Simulation summary

1. orthorhombic La2Pt4NiGa3 (C222), point defect Si_{Ga} (5-fold site), 1 of 9 replaced: HSE06 substitutional energy -0.63 eV
2. B2 MnPd, point defect Re_{Mn}, 1 of 16 replaced: MGGAC electronic density of states near the Fermi level (within about 0.4 eV) 0.506 states/eV per atom, spin polarisation near the Fermi level 3.26 %, maximum local spin moment 4.278 μB
3. monoclinic In3Al3P5Sb (Cm), neutral point defect V_{Al} (next to 3 P and 1 Sb), cell size N_atoms = 36: LDA calculated widest band gap in the vicinity of the Fermi level 0.305 eV, calculated energy gap between occupied and unoccupied states 0.000 eV
4. orthorhombic BaAg2SiSe2Te2 (Fmm2): MACE-MPA-0 (machine-learned potential) E_form -0.65 eV/atom
5. tetragonal Ba2RhAgN (P4/mmm), point defect Au_{Ag}, 1 of 6 replaced: r2SCAN electronic density of states near the Fermi level (within about 0.4 eV) 0.388 states/eV per atom
6. Na2TeI6 (R-3): HSE06+D3 atomic volume 39.9 Å^3/atom
7. monoclinic LuPd2Au2 (C2/m): BEEF-vdW (remark: doubtful: it includes the strain energy of another functional's geometry) alloy formation enthalpy from the I4/m parent compounds LuPd4 and LuAu4 -31.37 meV per atom
8. UNi2 (P63/mmc): r2SCAN electronic density of states near the Fermi level (within about 0.4 eV) 1.355 states/eV per atom, spin polarisation near the Fermi level 25.75 %, maximum local spin moment 1.264 μB
9. W2Mo2STe7 (P3m1), neutral Te vacancy (site 6 of 7), 36-atom cell: r2SCAN+rVV10 average outward relaxation of the first-neighbor shell around the defect 0.482 angstrom, maximum host-atom displacement Δr_max 1.753 angstrom
10. CuPtSb (F-43m): PBEsol electronic density of states near the Fermi level (within about 0.4 eV) 0.485 states/eV per atom
11. Cd2In2O5 (R3m), (11-20) surface, 5.3 Å film: r2SCAN+D3(BJ) electron affinity χ 4.59 eV
12. tetragonal AuSn (110) surface (P4/mmm), film thickness 4.9 Å: PBEsol+D3(BJ) E_vac − E_F 4.39 eV
13. rhombohedral Sc4Al3N7 (R3m), point defect Se_{N} (site 3 of 7), 4.76% Se doping: r2SCAN lattice constant a 3.085 angstrom, cell parameter along the c axis 52.95 angstrom, mean dopant-site bond length (CN = 6) 2.437 angstrom, ΔV_atom/V_atom 3.503 %
14. scheelite-type hafnium germanate, point defect As_{Ge}, 12.5% As doping: HSE03 calculated widest band gap in the vicinity of the Fermi level 2.982 eV, calculated energy gap between occupied and unoccupied states 1.009 eV, net magnetic moment of the simulation cell (spin only) 1 μB, maximum local spin moment 0.186 μB
15. Mo3WTe8 (Pm): HSE06+D3(BJ) calculated VBM–CBM gap 0.00 eV
16. trigonal Ga3N2P (P3m1): PBEsol electronic density of states near the Fermi level (within about 0.4 eV) 0.070 states/eV per atom
17. tetragonal Ba2MgZn3Si4 (P-4m2), point defect Li_{Zn} (4-fold site), 1 of 12 replaced: r2SCAN+SOC (remark: doubtful: it includes the strain energy of another functional's geometry) substitutional energy 0.19 eV
18. trigonal SrYZn2Ga2 (11-20) surface (P-3m1), film thickness 6.7 Å: r2SCAN specific surface energy 1.25 J/m^2
19. rhombohedral Ge2SiC (R3m), neutral point defect V_{Ge} (4-fold site), cell size N_atoms = 28: PBEsol (remark: doubtful: the average over energy may be far from the value at the Fermi level itself, and can even change the other way) electronic density of states near the Fermi level (within about 0.4 eV) 0.137 states/eV per atom
20. full-Heusler ScPd2Sn (110) surface, film thickness 6.9 Å: PBEsol specific surface energy 1.28 J/m^2
21. BeZnTe2 (Pmc21): PBEsol Debye temperature derived from elastic moduli 267.5 K
22. monoclinic B2PAs (Cm), neutral point defect As_{P}, in-plane biaxial strain of +1.2%, (10-10) orientation (pseudocubic {211}), 36-atom simulation cell: rev-vdW-DF2 calculated widest band gap in the vicinity of the Fermi level 0.924 eV, calculated energy gap between occupied and unoccupied states 0.924 eV
23. HfZr4MoN6 (P3m1), Ta substituting for Zr (site 1 of 4), 1 in 16: r2SCAN substitutional energy 1.09 eV
24. HfNb2Ge (Cmcm), (001) surface, 4.1 Å film: PBEsol electronic density of states near the Fermi level (within about 0.2 eV) 1.183 states/eV per atom
25. fcc Ir (Fm-3m): HSE06 electronic density of states near the Fermi level (within about 0.4 eV) 0.706 states/eV per atom
26. orthorhombic nickel orthovanadate (Ni3V2O8) (Cmce), point defect Ru_{V}, 1 of 4 replaced: HSE06 calculated widest band gap in the vicinity of the Fermi level 1.544 eV, calculated energy gap between occupied and unoccupied states 1.544 eV, net magnetic moment of the simulation cell (spin only) 11 μB, maximum local spin moment 1.729 μB [measured: undoped Ni3V2O8 (Kagome staircase, commensurate antiferromagnetic state, Cmce): band gap 2.35 eV (single crystal, 1.6 K, optical absorption)]
27. hexagonal titanium(IV) telluride (TiTe2) (P63mc), freestanding sheet, 1-layer: PBEsol+DMFT calculated VBM–CBM gap 0.00 eV [measured: bulk TiTe2 (P-3m1): band gap 0 eV (metallic, no gap)]
28. tetragonal Zr4RhGe (100) surface (I422), film thickness 6.5 Å: HSE06 calculated VBM–CBM gap 0.00 eV
29. Sr3MnN3 (Cmcm), Cd substituting for Mn, 1 in 4: r2SCAN+rVV10 net magnetic moment of the simulation cell (spin only) 3 μB, maximum local spin moment 1.480 μB
30. Ba2MgBi2 (Ibam): LDA m_h* (harmonic average over directions) 0.342 mₑ
31. rhombohedral Mg2Au4CuSn (10-10) surface (R-3m), film thickness 5.3 Å: PBEsol calculated VBM–CBM gap 0.00 eV
32. trigonal LiGeBiTe3 (P3m1), neutral point defect Te_{Bi}, supercell size: 24 atoms, reference: pure elements: PBEsol E_f 1.24 eV